Calculated properties

According to r2SCAN, a Se substitutional on Te (SeTe) (next to 3 Ge and 3 Sc) in a sheet of ScGeTe<sub>3</sub> (1 out of 12) has a WF of 5.47 eV.
According to r2SCAN, the (110) surface of NbIr5Ga4 (P4/mmm) (6.2 Å film) has a WF of 4.88 eV.
At the PBEsol level, the (100) facet of Pt<sub>3</sub>Ti (I4/mmm, #139) (3.9 Å thick film) shows a WF of 5.07 eV. Measurements on Pt3Ti (Pm-3m) find a work function of 5.02 eV (single crystal, (111) face, ultraviolet photoelectron spectroscopy).
According to r2SCAN+SOC, the (010) facet of Ga<sub>2</sub>In<sub>2</sub>La<sub>3</sub> (C2/m, #12) (10.4 Å thick film) has a WF of 3.03 eV.
At the PBEsol level, the (11-20) facet of La<sub>4</sub>N<sub>2</sub>O (R-3m, #166) (3.6 Å thick film) shows a WF of 2.75 eV.
At the LDA level, a neutral S vacancy (next to 1 Ni) in a sheet of NiTa2S6 (27-atom cell) shows a WF of 5.58 eV.
At the PBEsol level, the (110) facet of Pt<sub>4</sub>CoV<sub>5</sub> (P4/mmm, #123) (5.6 Å thick film) shows a WF of 4.80 eV.
At the PBEsol level, the (001) facet of Al<sub>3</sub>Cr<sub>2</sub> (P4<sub>1</sub>32, #213) (8.1 Å thick film) (remark: doubtful) shows a WF of 4.33 eV.
According to PBEsol, the (110) facet of AlZnLa (C2/m, #12) (7.9 Å thick film) has a WF of 3.24 eV.
At the PBEsol level, the (100) surface of TiSiC2 (P-4m2) (4.8 Å film) shows a WF of 4.40 eV.
According to optPBE-vdW, the (10-10) facet of Ga<sub>2</sub>Pd<sub>4</sub>ScMg (R-3m, #166) (3.8 Å thick film) has a WF of 3.89 eV.
According to WC, the (110) facet of Ni<sub>3</sub>RhSi<sub>2</sub> (Pmc2<sub>1</sub>, #26) (9.6 Å thick film) has a WF of 4.50 eV.